Calculated properties

HSE06 hybrid DFT run on Li2TlGaSe4 in I-42m finished: lattice parameter a = 5.773 Å, c = 12.01 Å, crystallographic density Dx = 5.011 g/cm³, mean nearest-neighbour distance = 2.478 Å, distance from gallium to the closest atom in its first coordination shell = 2.420 Å, maximum distance from Ga to its first-shell neighbors = 2.420 Å
GGA-PBEsol run on MnWN2 in P63/mmc finished: lattice parameter a = 2.834 Å, c = 10.61 Å, crystallographic density Dx = 12.01 g/cm³, mean nearest-neighbour distance = 2.097 Å; vs experiment: a = 2.922, c = 10.897 Å (β, X-ray powder diffraction)
r2SCAN meta-GGA run on ordered Cd0.2Hg0.8Se0.2Te0.8 in Imm2, (001) biaxial strain, ε = -3% finished: lattice parameter a = 4.456 Å, unit-cell parameter b = 22.25 Å, c = 6.743 Å, crystallographic density Dx = 7.471 g/cm³, mean nearest-neighbour distance = 2.754 Å, distance from cadmium to the closest atom in its first coordination shell = 2.672 Å
r2SCAN meta-GGA run on V2B in I4/mcm, pressurized to 5 GPa finished: lattice parameter a = 5.300 Å, c = 4.373 Å, crystallographic density Dx = 6.094 g/cm³, mean nearest-neighbour distance = 2.237 Å, distance from vanadium to the closest atom in its first coordination shell = 2.262 Å, maximum distance from V to its first-shell neighbors = 2.801 Å
r2SCAN meta-GGA run on Nb3SiC in Cmcm finished: lattice parameter a = 3.336 Å, unit-cell parameter b = 10.41 Å, c = 8.288 Å, crystallographic density Dx = 7.360 g/cm³, mean nearest-neighbour distance = 2.271 Å
r2SCAN meta-GGA run on Zr2Zn3Al3 in Pmmm finished: lattice parameter a = 4.051 Å, unit-cell parameter b = 4.077 Å, c = 8.045 Å, crystallographic density Dx = 5.744 g/cm³, mean nearest-neighbour distance = 2.846 Å, distance from zinc to the closest atom in its first coordination shell = 2.842 Å
r2SCAN+rVV10 run on ordered GeS0.5Se0.5 in Pmc21 finished: lattice parameter a = 3.704 Å, unit-cell parameter b = 4.486 Å, c = 10.73 Å, crystallographic density Dx = 4.773 g/cm³, mean nearest-neighbour distance = 2.456 Å
r2SCAN meta-GGA run on Ti2W7 in P-3m1, uniaxially strained by +2.4% along [1-100] finished: lattice parameter a = 4.554 Å, c = 8.155 Å, crystallographic density Dx = 15.97 g/cm³, mean nearest-neighbour distance = 2.684 Å, distance from titanium to the closest atom in its first coordination shell = 2.717 Å, maximum distance from Ti to its first-shell neighbors = 3.194 Å
r2SCAN meta-GGA run on Pd3Cu2In2 in R-3m, (0001) biaxial strain, ε = -0.5% finished: lattice parameter a = 4.451 Å, c = 19.19 Å, crystallographic density Dx = 10.23 g/cm³, mean nearest-neighbour distance = 2.605 Å, distance from indium to the closest atom in its first coordination shell = 2.618 Å, maximum distance from In to its first-shell neighbors = 3.310 Å
r2SCAN+D3(BJ) run on C10H12Br2CuN4O2 in P-1 finished: lattice parameter a = 3.928 Å, unit-cell parameter b = 7.421 Å, c = 11.38 Å, crystallographic density Dx = 2.254 g/cm³, mean nearest-neighbour distance = 1.263 Å, distance from copper to the closest atom in its first coordination shell = 2.004 Å; vs experiment: a = 3.926, b = 7.471, c = 11.568 Å (single crystal, 123 K, single-crystal X-ray diffraction, on the paper's own axes)
GGA-PBEsol run on In2HgTe2 in P21/m finished: lattice parameter a = 6.117 Å, unit-cell parameter b = 4.241 Å, c = 11.43 Å, crystallographic density Dx = 7.709 g/cm³, mean nearest-neighbour distance = 2.959 Å, conventional unit cell angle β = 95.32 deg
r2SCAN+D3(BJ) run on C12H6Se6 in C2/c, pressurized to 8 GPa finished: lattice parameter a = 21.39 Å, unit-cell parameter b = 9.035 Å, c = 5.664 Å, crystallographic density Dx = 3.785 g/cm³, mean nearest-neighbour distance = 1.350 Å, distance from selenium to the closest atom in its first coordination shell = 1.837 Å; vs experiment: C12H6Se6 (C2/c): a = 24.64, b = 11.077, c = 5.64 Å (single crystal, 295.02 K, single-crystal X-ray diffraction, on the paper's own axes)
r2SCAN+D3(BJ) run on AsSe in P21/c, pressurized to 6 GPa finished: lattice parameter a = 6.322 Å, unit-cell parameter b = 12.96 Å, c = 9.298 Å, crystallographic density Dx = 5.852 g/cm³, mean nearest-neighbour distance = 2.379 Å, distance from selenium to the closest atom in its first coordination shell = 2.372 Å; vs experiment: AsSe (monoclinic, P21/c) at ambient pressure: density 4.811 g/cm³; AsSe (P21/c): a = 6.73 Å (single crystal, single-crystal X-ray diffraction, on the paper's own axes)
r2SCAN meta-GGA run on Ir2P3N in P21 finished: lattice parameter a = 5.541 Å, unit-cell parameter b = 5.628 Å, c = 5.695 Å, crystallographic density Dx = 9.772 g/cm³, mean nearest-neighbour distance = 2.040 Å, conventional unit cell angle β = 109.9 deg
GGA-PBEsol run on CoPt2Ni8 in C2/m, +0.5% biaxial strain in the (010) plane finished: lattice parameter a = 12.87 Å, unit-cell parameter b = 3.560 Å, c = 5.692 Å, crystallographic density Dx = 12.18 g/cm³, mean nearest-neighbour distance = 2.447 Å, distance from cobalt to the closest atom in its first coordination shell = 2.449 Å
GGA-PBEsol run on MnCoNi2 in Pmmm, +1.5% biaxial strain in the (001) plane finished: lattice parameter a = 2.499 Å, unit-cell parameter b = 3.556 Å, c = 4.899 Å, crystallographic density Dx = 8.821 g/cm³, mean nearest-neighbour distance = 2.424 Å, distance from nickel to the closest atom in its first coordination shell = 2.398 Å
GGA-PBEsol run on CoNiCu3 in Imm2, at 20 GPa finished: lattice parameter a = 2.391 Å, unit-cell parameter b = 3.494 Å, c = 12.03 Å, crystallographic density Dx = 10.19 g/cm³, mean nearest-neighbour distance = 2.381 Å, distance from cobalt to the closest atom in its first coordination shell = 2.367 Å
r2SCAN meta-GGA run on MgRuCuZn in Pmmm, (001) biaxial strain, ε = +1.2% finished: lattice parameter a = 3.429 Å, unit-cell parameter b = 4.034 Å, c = 4.019 Å, crystallographic density Dx = 7.595 g/cm³, mean nearest-neighbour distance = 2.642 Å, distance from zinc to the closest atom in its first coordination shell = 2.642 Å
r2SCAN meta-GGA run on BaAl2ZrO6 in P21/c finished: lattice parameter a = 5.518 Å, unit-cell parameter b = 5.199 Å, c = 10.54 Å, crystallographic density Dx = 4.600 g/cm³, mean nearest-neighbour distance = 1.869 Å, conventional unit cell angle β = 115.4 deg
HSE06 hybrid DFT run on ordered Ga1.5Al1.5P2N in P3m1 finished: lattice parameter a = 3.609 Å, c = 18.00 Å, crystallographic density Dx = 3.616 g/cm³, mean nearest-neighbour distance = 2.152 Å, distance from phosphorus to the closest atom in its first coordination shell = 2.274 Å, maximum distance from P to its first-shell neighbors = 2.356 Å
HSE06 hybrid DFT run on Ba2YAgO4 in P4/mmm, at 20 GPa finished: lattice parameter a = 4.072 Å, c = 8.160 Å, crystallographic density Dx = 6.570 g/cm³, mean nearest-neighbour distance = 2.168 Å, distance from oxygen to the closest atom in its first coordination shell = 1.908 Å, maximum distance from O to its first-shell neighbors = 2.036 Å
GGA-PBEsol run on MnFe3 in Pmma, uniaxially strained by +3% along [100] finished: lattice parameter a = 4.041 Å, unit-cell parameter b = 3.946 Å, c = 5.473 Å, crystallographic density Dx = 8.466 g/cm³, mean nearest-neighbour distance = 2.393 Å, distance from manganese to the closest atom in its first coordination shell = 2.380 Å
r2SCAN meta-GGA run on MgZn6Te7 in R3m finished: lattice parameter a = 4.352 Å, c = 74.89 Å, crystallographic density Dx = 5.311 g/cm³, mean nearest-neighbour distance = 2.654 Å, distance from magnesium to the closest atom in its first coordination shell = 2.730 Å, maximum distance from Mg to its first-shell neighbors = 2.797 Å
r2SCAN meta-GGA run on Cu4Zn5 in I4/mmm, +1% biaxial strain in the (001) plane finished: lattice parameter a = 8.229 Å, c = 3.385 Å, crystallographic density Dx = 8.419 g/cm³, mean nearest-neighbour distance = 2.550 Å, distance from zinc to the closest atom in its first coordination shell = 2.547 Å, maximum distance from Zn to its first-shell neighbors = 2.849 Å
r2SCAN meta-GGA run on ordered Co3Al2.5Ga1.5 in Pm, ordered Pm structure with 75% unlike-atom pairs finished: lattice parameter a = 6.807 Å, unit-cell parameter b = 3.997 Å, c = 6.926 Å, crystallographic density Dx = 6.536 g/cm³, mean nearest-neighbour distance = 2.404 Å, conventional unit cell angle β = 109.9 deg
r2SCAN meta-GGA run on HfPd2In in P4/mmm, (001) biaxial strain, ε = +1.6% finished: lattice parameter a = 3.420 Å, c = 6.277 Å, crystallographic density Dx = 11.45 g/cm³, mean nearest-neighbour distance = 2.850 Å, distance from palladium to the closest atom in its first coordination shell = 2.815 Å, maximum distance from Pd to its first-shell neighbors = 2.955 Å
PBE+U run on Sr2Fe2Ti4O13 in C2/m finished: lattice parameter a = 15.13 Å, unit-cell parameter b = 3.838 Å, c = 9.352 Å, conventional unit cell angle β = 98.40 deg
HSE06 hybrid DFT run on 4H-ZnS, (11-20) biaxial strain, ε = +0.5% finished: lattice parameter a = 3.847 Å, c = 12.61 Å, crystallographic density Dx = 4.022 g/cm³, mean nearest-neighbour distance = 2.352 Å, distance from sulfur to the closest atom in its first coordination shell = 2.352 Å, maximum distance from S to its first-shell neighbors = 2.362 Å; vs experiment: unstrained ZnS (4H, P63mc): a = 3.82, c = 12.48 Å; unstrained ZnS (phase not stated): density 4.09 g/cm³ (300 K)
r2SCAN meta-GGA run on Zr2Ir in I4/mcm finished: lattice parameter a = 6.504 Å, c = 5.786 Å, crystallographic density Dx = 10.17 g/cm³, mean nearest-neighbour distance = 2.805 Å; vs experiment: a = 6.51, c = 5.62 Å (C16)
HSE06+D3 run on ZnAs2Te in R3m, (0001) biaxial strain, ε = +0.5% finished: lattice parameter a = 4.008 Å, c = 21.39 Å, crystallographic density Dx = 5.741 g/cm³, mean nearest-neighbour distance = 2.526 Å, distance from arsenic to the closest atom in its first coordination shell = 2.461 Å, maximum distance from As to its first-shell neighbors = 2.586 Å
r2SCAN+D3(BJ) run on NbMo3Se7Te in P3m1 finished: lattice parameter a = 3.371 Å, c = 26.05 Å, crystallographic density Dx = 6.874 g/cm³, mean nearest-neighbour distance = 2.561 Å, distance from tellurium to the closest atom in its first coordination shell = 2.704 Å, maximum distance from Te to its first-shell neighbors = 2.704 Å
HSE06+D3 run on C8H9BrN2O3 in P-1 finished: lattice parameter a = 7.770 Å, unit-cell parameter b = 8.335 Å, c = 9.360 Å, crystallographic density Dx = 1.760 g/cm³, mean nearest-neighbour distance = 1.152 Å; vs experiment: a = 7.768, b = 8.497, c = 9.342 Å (298 K, on the paper's own axes)